{"formula": "ordered Cd₀.₂₅Hg₀.₂₅Zn₀.₅S", "sg": "No. 156", "xc": "r2SCAN+D3(BJ)", "effective mass of electrons [m₀]": 0.14}
{"formula": "ScSnSe2I", "sg": "I-4m2", "xc": "MACE-MPA-0 (machine-learned potential)", "Hill-averaged shear modulus GH [GPa]": 13.39, "Young's modulus E in the Hill approximation [GPa]": 35.38, "single-crystal elastic constant C11 [GPa]": 47.56, "single-crystal elastic constant C12 [GPa]": 31.17, "single-crystal elastic constant C13 [GPa]": 20.08, "single-crystal elastic constant C33 [GPa]": 58.22}
{"formula": "ordered Sn₀.₇₅Si₀.₇₅Ge₀.₅C", "sg": "No. 156", "xc": "LDA", "density of electronic states g(E) within roughly 0.4 eV on either side of the Fermi level [states/eV per atom]": 0.142}
{"formula": "ordered ZnS₀.₇₅Te₀.₂₅", "sg": "No. 156", "xc": "PBEsol", "average volume per atom [Å3/atom]": 21}
{"formula": "Ru₃Co₂Ni₃", "sg": "No. 115", "case": "in the Fe₃Co₂Ni₃ lattice", "xc": "PBEsol", "density of electronic states g(E) within roughly 0.2 eV on either side of the Fermi level [states/eV per atom]": 1.371, "spin polarization around the Fermi energy [%]": -22.51, "maximum site-projected spin moment [μB]": 0.925}
{"formula": "CoPt₂Cu", "sg": "No. 119", "xc": "SevenNet-l3i5 (machine-learned potential)", "single-crystal elastic constant C44 [GPa]": 78.21, "Poisson's ratio νH in the Hill approximation": 0.401}
{"formula": "ordered Ga₀.₅In₁.₅O₃", "sg": "No. 146", "xc": "PBEsol", "remark": "without LO-TO splitting", "highest optical phonon frequency at Γ [cm⁻¹]": 608}
{"formula": "LuF₃", "sg": "No. 164", "xc": "PBE", "lowest ω_opt(Γ) (< 0 if imaginary) [cm⁻¹]": 136.7}
{"formula": "alpha-quartz SiO₂", "case": "biaxially strained by -2% in the (0001) plane", "xc": "PBE", "strain energy per atom [meV/atom]": 3.371, "mean in-plane stress σ∥ (positive = tensile) [GPa]": -1.695}
{"formula": "PtSe₂", "case": "ultrathin sheet", "xc": "PBEsol", "lattice parameter a [angstrom]": 3.700, "⟨dNN⟩ [angstrom]": 2.498, "vertical distance between the top and bottom atoms [angstrom]": 2.591}
{"formula": "laitakarite (Bi₄Se₃)", "xc": "GFN1-xTB (tight binding)", "average volume per atom [Å3/atom]": 27, "lab value": "volume = 30.08 Å³/atom (diffraction)"}
{"formula": "HfTiV4H8", "sg": "I-4", "case": "at 16 GPa", "xc": "PBE", "density of electronic states g(E) within roughly 0.4 eV on either side of the Fermi level [states/eV per atom]": 0.481}
{"formula": "ordered Hf₀.₂₅Ti₀.₇₅S₂", "sg": "No. 115", "xc": "PBE0", "calculated lowest direct bandgap [eV]": 1.549}
{"formula": "ordered Mg₀.₂Zn₀.₈O", "sg": "No. 160", "xc": "PBEsol", "effective mass of electrons [m₀]": 0.17}
{"formula": "HfTa2Nb2C5", "sg": "Cm", "case": "+0.8% biaxial strain in the (001) plane", "xc": "PBEsol", "lattice parameter a [angstrom]": 9.971, "unit-cell parameter b [angstrom]": 4.501, "lattice parameter c [angstrom]": 7.099, "density ρ [g/cc]": 11.53, "⟨dNN⟩ [angstrom]": 2.226, "distance from niobium to the closest atom in its first coordination shell [angstrom]": 2.220}
{"formula": "GaY2N3", "sg": "P3m1", "xc": "PBE", "remark": "without LO-TO splitting", "highest optical phonon frequency at Γ [cm⁻¹]": 644}
{"formula": "Al3NO3", "sg": "R-3m", "case": "+2% uniaxial strain along [0001]", "xc": "PBE", "average volume per atom [Å3/atom]": 9}
{"formula": "KClF₄", "sg": "No. 140", "xc": "r2SCAN+D3(BJ)", "remark": "doubtful: it includes the strain energy of another functional's geometry", "formation enthalpy [eV atom⁻¹]": -1.6}
{"formula": "ScGaAlN₃", "sg": "No. 156", "xc": "PET-OMat-S (machine-learned potential)", "bulk modulus K [GPa]": 158}
{"formula": "AlTiNbO₆", "sg": "No. 102", "case": "+3% strain along [110], no Poisson relaxation", "xc": "rSCAN", "calculated band-gap energy [eV]": 2.4}
{"formula": "BaPbSn₂O₆", "sg": "No. 107", "xc": "MACE-MPA-0 (machine-learned potential)", "average volume per atom [Å3/atom]": 15}
{"formula": "ZnPb3O4", "sg": "P4mm", "case": "on the lattice of ZnSn3O4", "xc": "LDA", "hole eff. mass (directional harmonic avg.) [m₀]": 0.737}
{"formula": "Co₃Au₃Sn₂", "sg": "No. 187", "case": "biaxially strained by +1.5% in the (0001) plane", "xc": "PET-OMat-S (machine-learned potential)", "average volume per atom [Å3/atom]": 17}
{"formula": "PtTe₂", "case": "ultrathin sheet", "xc": "r2SCAN", "effective mass of electrons [m₀]": 0.38}
{"formula": "Cu₃AsS₄", "sg": "No. 215", "xc": "PBE", "formation enthalpy [eV atom⁻¹]": 0.1, "lab value": "Cu3AsS4 (enargite, Pmn21): formation enthalpy = -179 kJ/mol (298.15 K)"}
{"formula": "ordered W₀.₅Mo₀.₅SeTe", "sg": "No. 187", "case": "biaxially strained by -2.25% in the (0001) plane", "xc": "r2SCAN+D3(BJ)", "remark": "without LO-TO splitting", "highest optical phonon frequency at Γ [cm⁻¹]": 351}
{"formula": "BeZn3Te4", "sg": "Cm", "case": "+3% uniaxial strain along [001]", "xc": "PBE", "average volume per atom [Å3/atom]": 28}
{"formula": "CdBiSbTe₄", "case": "ultrathin sheet", "xc": "HSE06", "electron affinity [eV]": 4.2}
{"formula": "FeNiTi₂O₆", "sg": "No. 146", "case": "biaxially strained by -2% in the (0001) plane", "xc": "PBE", "lattice parameter a [angstrom]": 4.990, "lattice parameter c [angstrom]": 14.23, "density ρ [g/cc]": 4.972, "⟨dNN⟩ [angstrom]": 1.913, "distance from nickel to the closest atom in its first coordination shell [angstrom]": 2.048, "maximum first-shell Ni–neighbour separation r_max [angstrom]": 2.119}
{"formula": "Ga3AlO6", "sg": "R3", "case": "+1.6% biaxial strain in the (0001) plane, other dimensions held", "xc": "r2SCAN", "calculated lowest direct bandgap [eV]": 3.980, "lab value": "Al0.5Ga1.5O3 (alloy, monoclinic beta, C2/m): band gap = 5.15 eV (film, XPS energy loss onset)"}
{"formula": "Fe2CoPd", "sg": "P4/mmm", "xc": "PBE", "density of electronic states g(E) within roughly 0.2 eV on either side of the Fermi level [states/eV per atom]": 0.944, "Fermi velocity averaged over the Fermi surface [10⁵ m/s]": 3.671, "spin polarization around the Fermi energy [%]": -64.46, "maximum site-projected spin moment [μB]": 2.742}
{"formula": "GaAlN2", "sg": "Pmn21", "case": "+2.4% uniaxial strain along [100]", "xc": "LDA", "calculated lowest direct bandgap [eV]": 2.738}